Simulation summary

| formula | space group | system | functional | result | experiment |
|---|---|---|---|---|---|
| titanium orthosilicate (TiSiO4) | #13 | - | PBEsol | cell length a 5.159 Å; unit cell dimension b 5.176 Å; c-axis lattice parameter 5.126 Å; density 3.905 g/cc; average nearest-neighbor distance ⟨d_NN⟩ 1.812 Å; angle between the a and c axes of the conventional cell 119.6 ° | - |
| colquiriite-type LiCaCrF6 | - | treated as non-magnetic | PBEsol | cell length a 5.072 Å; c-axis lattice parameter 9.769 Å; density 3.251 g/cc; average nearest-neighbor distance ⟨d_NN⟩ 1.953 Å | LiCaCrF6 (LiCaAlF6 type, P-31c): a = 5.095, c = 9.72 Å |
| ordered Ga0.25Al0.75As | #38 | - | PBEsol | cell length a 4.025 Å; unit cell dimension b 8.043 Å; c-axis lattice parameter 11.36 Å; density 4.067 g/cc; average nearest-neighbor distance ⟨d_NN⟩ 2.461 Å | - |
| NiAs-type SnCu | #194 | -4.5% uniaxial deformation along [0001] | PBEsol | cell length a 4.170 Å; c-axis lattice parameter 4.748 Å; density 8.467 g/cc; average nearest-neighbor distance ⟨d_NN⟩ 2.529 Å; smallest first-neighbour distance of tin 2.684 Å; longest Sn bond length in the first coordination shell 2.684 Å | unstrained SnCu (NiAs type, P63/mmc): a = 4.198, c = 5.096 Å (298 K) |
| yttrium nickel borocarbide (YNi2B2C) | #139 | - | PBE | cell length a 3.536 Å; c-axis lattice parameter 10.44 Å; density 6.104 g/cc; average nearest-neighbor distance ⟨d_NN⟩ 1.861 Å | a = 3.527, c = 10.553 Å (100 K) |
| Rb2PdC2 | P-3m1 | - | PBEsol | cell length a 5.325 Å; c-axis lattice parameter 5.242 Å; density 3.888 g/cc; average nearest-neighbor distance ⟨d_NN⟩ 2.153 Å | a = 5.358, c = 5.289 Å (diffraction) |
| AgCrSeTe | #160 | (0001) in-plane biaxial strain of +3% | PBEsol | cell length a 4.432 Å; c-axis lattice parameter 18.72 Å; density 5.732 g/cc; average nearest-neighbor distance ⟨d_NN⟩ 2.467 Å; smallest first-neighbour distance of tellurium 2.662 Å; longest Te bond length in the first coordination shell 2.812 Å | - |
| WRuSi | #189 | - | PBEsol | cell length a 6.120 Å; c-axis lattice parameter 3.834 Å; density 12.54 g/cc; average nearest-neighbor distance ⟨d_NN⟩ 2.430 Å | - |
| Li2TaNbO6 | #5 | +1% uniaxial deformation along [010] | PBE | cell length a 5.082 Å; unit cell dimension b 9.820 Å; c-axis lattice parameter 5.145 Å; density 5.039 g/cc; average nearest-neighbor distance ⟨d_NN⟩ 1.982 Å; smallest first-neighbour distance of niobium 1.954 Å | - |
| Sc3GaAl2N6 | #38 | (100) in-plane biaxial strain of -2.4% | r2SCAN | cell length a 4.518 Å; unit cell dimension b 3.381 Å; c-axis lattice parameter 18.10 Å; density 4.115 g/cc; average nearest-neighbor distance ⟨d_NN⟩ 1.931 Å; smallest first-neighbour distance of scandium 2.004 Å | - |
| SbVC2 | #160 | - | PBE+D3(BJ) | cell length a 3.272 Å; c-axis lattice parameter 20.68 Å; density 5.113 g/cc; average nearest-neighbor distance ⟨d_NN⟩ 1.997 Å | - |
| Sc2In2AlN5 | #160 | - | PBEsol | cell length a 3.161 Å; c-axis lattice parameter 38.66 Å; density 6.202 g/cc; average nearest-neighbor distance ⟨d_NN⟩ 2.213 Å; smallest first-neighbour distance of indium 2.282 Å; longest In bond length in the first coordination shell 2.321 Å | - |
| Mn3Co3GaGe | #99 | - | PBEsol | cell length a 3.823 Å; c-axis lattice parameter 6.307 Å; density 8.718 g/cc; average nearest-neighbor distance ⟨d_NN⟩ 2.441 Å | - |
| Rb3Fe2F9 | P63/mmc | - | PBE+U | cell length a 6.160 Å; c-axis lattice parameter 14.89 Å | - |
| Ti2IrNiSi2 | #31 | (100) in-plane biaxial strain of +3% | r2SCAN | cell length a 3.617 Å; unit cell dimension b 6.405 Å; c-axis lattice parameter 7.344 Å; density 7.863 g/cc; average nearest-neighbor distance ⟨d_NN⟩ 2.448 Å; smallest first-neighbour distance of iridium 2.353 Å | - |
| Al2PAs | R3m | +0.5% biaxial strain in the (0001) plane | PBEsol | cell length a 3.961 Å; c-axis lattice parameter 19.26 Å; density 3.042 g/cc; average nearest-neighbor distance ⟨d_NN⟩ 2.397 Å; smallest first-neighbour distance of aluminum 2.372 Å; longest Al bond length in the first coordination shell 2.457 Å | - |
| Ta2N2PCl | #7 | (010) in-plane biaxial strain of -1% | PBE | cell length a 5.951 Å; unit cell dimension b 5.364 Å; c-axis lattice parameter 5.508 Å; density 8.817 g/cc; average nearest-neighbor distance ⟨d_NN⟩ 2.220 Å; smallest first-neighbour distance of phosphorus 2.520 Å | - |
| SnMoSe4 | - | nanosheet, uniaxial strain of +1.6% in the sheet plane, transverse to the shortest primitive vector | PBE | cell length a 3.421 Å; unit cell dimension b 6.795 Å; average nearest-neighbor distance ⟨d_NN⟩ 2.595 Å; thickness between the outermost atoms 3.358 Å; smallest first-neighbour distance of selenium 2.529 Å; longest Se bond length in the first coordination shell 2.869 Å | - |
| HfTiVN3 | I4mm | +1.2% biaxial strain in the (001) plane | PBEsol | cell length a 3.068 Å; c-axis lattice parameter 12.85 Å; density 8.767 g/cc; average nearest-neighbor distance ⟨d_NN⟩ 2.052 Å; smallest first-neighbour distance of titanium 1.987 Å; longest Ti bond length in the first coordination shell 2.275 Å | - |
| MoSnSi | #153 | (0001) in-plane biaxial strain of -1% | PBEsol | cell length a 4.856 Å; c-axis lattice parameter 7.050 Å; density 8.399 g/cc; average nearest-neighbor distance ⟨d_NN⟩ 2.724 Å; smallest first-neighbour distance of molybdenum 2.714 Å; longest Mo bond length in the first coordination shell 2.862 Å | - |
| FePt2Ni | P4/mmm | - | PBEsol | cell length a 3.809 Å; c-axis lattice parameter 3.632 Å; density 15.90 g/cc; average nearest-neighbor distance ⟨d_NN⟩ 2.632 Å; smallest first-neighbour distance of platinum 2.632 Å; longest Pt bond length in the first coordination shell 2.694 Å | a = 3.871, c = 3.635 Å (ferronickelplatinum), density 15.39 g/cm³ (ferronickelplatinum) |
| SnAs2Se4 | I-4m2 | - | r2SCAN | cell length a 5.567 Å; c-axis lattice parameter 11.03 Å; density 5.681 g/cc; average nearest-neighbor distance ⟨d_NN⟩ 2.687 Å | - |
| ordered Hf0.5Zr0.5N | #123 | - | PBE | cell length a 3.232 Å; c-axis lattice parameter 4.576 Å; density 10.34 g/cc; average nearest-neighbor distance ⟨d_NN⟩ 2.285 Å | - |
| Ti2NbVO8 | #12 | external pressure of 6 GPa | PBE | cell length a 9.278 Å; unit cell dimension b 5.922 Å; c-axis lattice parameter 4.643 Å; density 4.785 g/cc; average nearest-neighbor distance ⟨d_NN⟩ 1.966 Å; smallest first-neighbour distance of vanadium 1.970 Å | - |